Simulation summary

According to LDA, LaHfNO2 (I212121) has a theoretical direct band gap of 2.629 eV. As measured, LaHfNO2 (Pnma) has a band gap of 3.35 eV. At the r2SCAN level, monoclinic SnMo2TiS8 (#12) shows a mean density of states in a window of roughly ±0.4 eV centred on EF of 0.449 states/eV per atom. At the MACE-MPA-0 (machine-learned potential) level, hexagonal Ni3Ta3Ge2Si (#174) shows a lowest optical phonon frequency at Γ (imaginary shown as negative) of 75.42 cm⁻¹. According to PBE+D3(BJ), tetragonal ordered CsPbCl1.5Br1.5 (#115) (remark: doubtful: it includes the strain energy of another functional's geometry) has a ΔHf of -1.56 eV/atom. According to CHGNet 0.3.0 (machine-learned potential), ScIn2GaN4 (P3m1) (-2.4% biaxial strain in the (0001) plane) has a V/N of 14.3 Å3/atom. According to PBE, orthorhombic TiCaO3 (#74) has a theoretical direct band gap of 2.249 eV. In the lab, TiCaO3 (orthorhombic perovskite, Pnma) shows a smallest direct gap of 3.5 eV (Gamma-Gamma, approximate). According to r2SCAN, orthorhombic CrVBaO4 (#59) has a max. atomic spin moment ms of 2.830 μ_B. According to PET-OMat-S (machine-learned potential), NbSiC2 (R3m) has an elastic stiffness coefficient c44 of 49.33 GPa, a Poisson's ratio (Hill) of 0.312, a speed of sound (longitudinal, polycrystalline) of 7.750 km s⁻¹, a polycrystalline transverse sound velocity of 4.048 km s⁻¹ and a Debye temperature from elastic constants of 581.4 K. According to PBE, ZrTi2PtSi4 (Pm) (+3% uniaxial strain along [010]) has a mean density of states in a window of roughly ±0.2 eV centred on EF of 0.455 states/eV per atom, an energy relative to the unstrained structure of 4.755 meV per atom and a σ (uniaxial, tension positive) of 3.417 GPa. At the PBE level, tetragonal ordered PbS0.2Te0.8 (#139) (ε_[100] = +1.5%, uniaxial) shows an energy relative to the unstrained structure of 1.091 meV per atom and a σ (uniaxial, tension positive) of 0.698 GPa. At the LDA level, monoclinic NiPd4Pt3Si8 (#6) (at 6 gigapascals) shows a unit-cell parameter a of 5.442 Å, a cell parameter along the b axis of 3.447 Å, a c of 11.74 Å, a ρ of 9.759 g/cm^3, an average distance from each atom to its closest neighbor of 2.372 Å and a minimum distance from Ni to its nearest neighbors of 2.308 Å. At the LDA level, tetragonal ordered Si0.25Ge0.75 (#115) shows a lowest optical phonon frequency at Γ (imaginary shown as negative) of 83.75 cm⁻¹. According to PBE, rhombohedral ZnNi4 (#166) (ε_[0001] = -2.4%, uniaxial) has a unit-cell parameter a of 2.555 Å, a c of 29.83 Å, a ρ of 8.867 g/cm^3, an average distance from each atom to its closest neighbor of 2.465 Å, a minimum distance from Zn to its nearest neighbors of 2.509 Å and a maximum first-shell bond length around zinc of 2.555 Å. According to rSCAN, B2 MnNi (#221) has a V/N of 12.4 Å3/atom. When it is measured, the volume is 13.23 Å³/atom (diffraction). According to PBEsol+D3(BJ), orthorhombic ordered Sn0.5Ge0.25Si0.25O2 (#35) (remark: doubtful: it includes the strain energy of another functional's geometry) has a ΔHf of -2.02 eV/atom. According to PBE, orthorhombic Zn2LaSi2 (#44) has a mean density of states in a window of roughly ±0.2 eV centred on EF of 0.277 states/eV per atom.